First-principles data

Compound  Symmetry  Case  Functional  Remark  Result  lab value
BaEuTe4  #125  -  PBE  -  mean atomic volume 36.1 Å³/atom  -
chalcostibite CuSbS2  Pnma  -  r2SCANh  -  calculated lowest direct bandgap 1.56 eV; mass per unit volume 4.94 g/cc; formation energy with respect to competing phases -12 meV atom⁻¹  smallest direct gap = 1.6 eV (300 K, optical absorption), density = 4.95 g/cm³ (chalcostibite, natural mineral)
Co7Ni  #166  -  r²SCAN  -  maximum on-site magnetic moment 1.94 Bohr magnetons; magnetisation μ0M 1.82 T; magnitude of the spin polarization at the Fermi level 62 %; E(lowest non-FM order) − E(FM) 76 meV per magnetic atom  -
Ba3Mn9Sb2As6  #119  -  r2SCAN+rVV10  -  mean atomic volume 23.4 Å³/atom  -
CsH  #87  -  HSE06  -  calculated Eg 3.03 eV  CsH (Fm-3m): band gap = 4.4 eV (at zero pressure)
Mg5Zr  #189  -  r²SCAN  -  mean atomic volume 22.4 Å³/atom  -
Ca3Cu2O4Cl2  #139  -  r2SCAN+rVV10  -  calculated lowest direct bandgap 1.30 eV  -
NaSr2IO6  P21/c  -  PBE  -  ΔHf -1.77 eV per atom  -
Ca4LaSbTe4  Cmcm  -  r²SCAN  -  mean atomic volume 33.3 Å³/atom  -
SiAsH  R3c  -  r2SCAN+rVV10  -  mean atomic volume 18.2 Å³/atom  -
Cs6PdPt2  #189  -  PBE  -  net magnetic moment μ 0.00 Bohr magnetons per atom  -
ThFe4P12  Im-3  species: P  r²SCAN  -  reaction energy for loss of phosphorus as a solid 0.43 eV per atom; weight loss as phosphorus in the first decomposition step 25.0 %  -
CaNi2P2  #139  -  PBE  -  mean atomic volume 14.4 Å³/atom  -
MgCuSb  #62  -  r²SCAN  -  mass per unit volume 5.94 g/cc; formation energy with respect to competing phases 91 meV atom⁻¹; energy of cohesion 2.96 eV per atom; density of states at the Fermi energy 0.09 per eV per atom  -
Cu2CoI4  #111  -  r2SCAN+U+rVV10  -  mean atomic volume 30.1 Å³/atom  -
L21 Fe2TiAl  -  -  r²SCAN  -  maximum on-site magnetic moment 0.79 Bohr magnetons; magnetisation μ0M 0.23 T; magnitude of the spin polarization at the Fermi level 93 %; E(lowest non-FM order) − E(FM) 26 meV per magnetic atom  Fe2TiAl (phase not stated): saturation moment per atom = 0.0275 μB (4.2 K)
β-NaFeO2-type MgSiN2  -  -  TASK  -  calculated TASK lowest direct band gap minus fundamental band gap 0.40 eV  -
La2CoTiO6  C2/m  -  r2SCAN+U  -  maximum on-site magnetic moment 2.59 Bohr magnetons; magnetisation μ0M 0.00 T; E(lowest non-FM order) − E(FM) -5 meV per magnetic atom  La2CoTiO6 (P21/c): ordered moment = 2.88 μB (for Co, 1.5 K, neutron powder diffraction)
NpIr2Si2  #129  -  r²SCAN  -  ΔHf -1.03 eV per atom  -
EuOBr  P4/nmm  -  r²SCAN  the magnetic order is undecided  maximum on-site magnetic moment 6.00 Bohr magnetons; magnetisation μ0M 1.08 T; magnitude of the spin polarization at the Fermi level 100 %; E(lowest non-FM order) − E(FM) 0.0 meV per magnetic atom  -
MnCoAs  #62  -  r²SCAN  -  maximum on-site magnetic moment 3.69 Bohr magnetons; magnetisation μ0M 0.90 T; magnitude of the spin polarization at the Fermi level 7 %; E(lowest non-FM order) − E(FM) 31 meV per magnetic atom  -
CaCuGaP2  #156  -  r2SCAN+rVV10  -  mean atomic volume 18.6 Å³/atom  -
LuBr3  R-3c  -  r2SCAN+rVV10  -  net magnetic moment μ 0.00 Bohr magnetons per atom  -
VSbO4  #11  -  r2SCAN+rVV10  -  net magnetic moment μ 0.00 Bohr magnetons per atom  -
CrV4O5  #12  -  r2SCAN+U  -  ΔHf -1.97 eV per atom  -
BiSeBr  #62  -  HSE06+D3  -  net magnetic moment μ 0.00 Bohr magnetons per atom  -
Gd2Os5Ga9  #139  -  r²SCAN  -  ΔHf -0.35 eV per atom  -
SrSmAl8  #12  -  r²SCAN  4f moments left out  net magnetic moment μ 0.00 Bohr magnetons per atom  -
Pd2Tl  #194  -  r²SCAN  -  mean atomic volume 17.5 Å³/atom  -
Ti2AgAl  #139  -  optB86b-vdW  the magnetic order is undecided  net magnetic moment μ 0.00 Bohr magnetons per atom  -
RbCN  #44  compare: mixture  RPBE  -  GGA-RPBE atomic volume 30.15 Å³/atom; energy of formation E_f at the RPBE level -0.283 eV per atom  RbCN (Fm-3m): formation enthalpy = -117 kJ/mol, or -0.404 eV/atom (298.15 K)
Pd6AgGa3  #12  without spin polarization  PBE  -  calculated Eg 0.00 eV  -